{"compound": "CNNbZr", "space_group": "P4/mmm", "system": "-1.5% uniaxial deformation along [100]", "method": "LDA", "density of states at the Fermi level [states/eV per atom]": 0.347, "mean Fermi velocity ⟨vF⟩ [10⁵ m/s]": 7.940, "strain energy [meV per atom]": 3.609, "uniaxial tensile stress (negative in compression) [GPa]": -6.808}
{"compound": "Ti3TaSi4 (titanium tantalum silicide)", "space_group": "Pmmm", "method": "TPSS", "ΔHf [eV per atom]": -0.51}
{"compound": "ordered Al0.5Ga1.5O3", "space_group": "R3", "system": "(0001) plane strained biaxially by +1.5%", "method": "PBE", "orientationally averaged effective hole mass (harmonic average) [m₀]": 1.623, "strain energy [meV per atom]": 5.817, "average in-plane stress (tensile positive) [GPa]": 6.554}
{"compound": "NaLaZr2O6 (sodium lanthanum zirconium oxide)", "space_group": "P4/mmm", "system": "pressurized to 16 GPa", "method": "PBE", "volumetric strain [%]": -8.214}
{"compound": "LiNbO3-type MgTiO3", "space_group": "R3c", "method": "PBEsol", "conduction-band effective mass [m₀]": 1.78}
{"compound": "cubic SrTiO3", "space_group": "Pm-3m", "method": "revPBE", "ΔHf [eV per atom]": -3.14, "lab value": "formation enthalpy -1672.4 kJ/mol, or -3.4666 eV/atom (298 K)"}
{"compound": "Sr2TaSnO6 (strontium tantalum tin oxide)", "space_group": "P4/mmm", "method": "r2SCAN", "near-Fermi-level density of states (DOS, window half-width ≈ 0.2 eV) [states/eV per atom]": 0.117}
{"compound": "ordered Ge0.5Si0.5O2", "space_group": "P3", "system": "P3 ordering, 50% unlike pairs", "method": "SevenNet-0 (machine-learned potential)", "relative energy E_rel (reference: P321 ordering) [meV per atom]": 4.277}
{"compound": "KLaZr2O6 (potassium lanthanum zirconium oxide)", "space_group": "Amm2", "method": "PBEsol", "V/N [Å³/atom]": 14.0}
{"compound": "GeBiSbTe4", "space_group": "R-3m", "system": "at 4 GPa", "method": "r2SCAN+rVV10", "V/N [Å³/atom]": 29.1}
{"compound": "GeMgN2", "space_group": "P3m1", "system": "pressurized to 6 GPa", "method": "PBEsol", "remark": "without LO-TO splitting", "highest optical phonon frequency at Γ [1/cm]": 843}
{"compound": "ScAlB4 (scandium aluminum boride)", "space_group": "Pmmm", "method": "PET-OMat-S (machine-learned potential)", "B0 [GPa]": 182}
{"compound": "GeO8SiSn2", "space_group": "Pm", "system": "(001) plane strained biaxially by -3%", "method": "SevenNet-l3i5 (machine-learned potential)", "strain energy [meV per atom]": 18.19, "average in-plane stress (tensile positive) [GPa]": -9.206}
{"compound": "GeSi2N4", "space_group": "Pm", "system": "+2% biaxial strain in the (001) plane, other dimensions held", "method": "vdW-DF-cx", "orientationally averaged effective hole mass (harmonic average) [m₀]": 1.148}
{"compound": "Y2In3GaN6 (yttrium indium gallium nitride)", "space_group": "Cm", "method": "mBJ", "orientationally averaged effective hole mass (harmonic average) [m₀]": 1.553}
{"compound": "antifluorite Mg2Sn", "method": "MACE-MPA-0 (machine-learned potential)", "remark": "without LO-TO splitting", "highest optical phonon frequency at Γ [1/cm]": 199, "lab value": "highest zone-centre phonon 221 cm⁻¹ (antifluorite, ceramic, 300 K, Raman spectroscopy)"}